| formula | space group | observed | theory | theoretical lowest direct energy gap with spin–orbit effects [eV] |
|---|---|---|---|---|
| cubic KO<sub>3</sub>Sb | Pn-3 | - | DFT (r2SCAN) | 2.82 |
| LiTlPb2Br6 | R3 | - | r2SCAN+rVV10 | 2.16 |
| Sn4Se3S | Pmn21 | Sn4Se3S (alloy, Pnma): band gap 0.99 eV (77 K) | r2SCAN+rVV10 | 0.40 |
| orthorhombic CCl<sub>2</sub>F<sub>3</sub>I | Cmce | - | r2SCAN+rVV10 | 2.44 |
| monoclinic Ac<sub>2</sub>CN<sub>2</sub>S<sub>2</sub> | C2/m | - | DFT (r2SCAN) | 3.69 |
| monoclinic AsAuRb<sub>2</sub>S<sub>4</sub> | P2<sub>1</sub>/m | - | r2SCAN+rVV10 | 1.13 |
| SrLaAuTe3 | P21/m | - | r2SCAN+rVV10 | 0.67 |
| monoclinic GeNaScTe<sub>3</sub> | P2<sub>1</sub>/m | - | r2SCAN+rVV10 | 0.73 |
| Cs2SnOS2 | C2/m | - | r2SCAN+rVV10 | 2.79 |
| monoclinic BaBr<sub>6</sub>Hg | P2/m | - | r2SCAN+rVV10 | 2.12 |
| rhombohedral AuI<sub>2</sub>Na | R-3m | - | r2SCAN+rVV10 | 2.70 |
| CuInSiTe4 | I-4 | - | r2SCAN+rVV10 | 1.17 |
| Tl4GaBr5 | I4/mmm | - | r2SCAN+rVV10 | 1.91 |
| monoclinic InIrSe<sub>3</sub> | C2/m | - | r2SCAN+rVV10 | 0.41 |
| BaSrCaWO6 | F-43m | - | DFT (r2SCAN) | 3.31 |
| monoclinic C<sub>10</sub>H<sub>8</sub>I<sub>2</sub>N<sub>2</sub>Pd | C2/c | - | r2SCAN+rVV10 | 1.69 |
| monoclinic AuCsO<sub>8</sub>S<sub>2</sub> | P2<sub>1</sub>/c | - | DFT (r2SCAN) | 2.24 |
| trigonal HfO<sub>9</sub>Ra<sub>3</sub>Sn<sub>2</sub> | P-3m1 | - | DFT (r2SCAN) | 2.96 |
| orthorhombic BrO<sub>2</sub>SbSn | Cmcm | - | DFT (r2SCAN) | 2.17 |
| monoclinic AlK<sub>3</sub>Te<sub>3</sub> | P2<sub>1</sub>/c | - | r2SCAN+rVV10 | 2.58 |
| monoclinic K<sub>2</sub>PbTe<sub>4</sub>Th | P2/m | - | r2SCAN+rVV10 | 1.61 |
| monoclinic Cs<sub>2</sub>KPaSe<sub>4</sub> | P2/m | - | r2SCAN+rVV10 | 1.32 |
| C6H2Cl3OTl | C2/c | - | r2SCAN+rVV10 | 2.61 |
| rhombohedral AgBr<sub>6</sub>NaPb<sub>2</sub> | R3 | - | r2SCAN+rVV10 | 2.36 |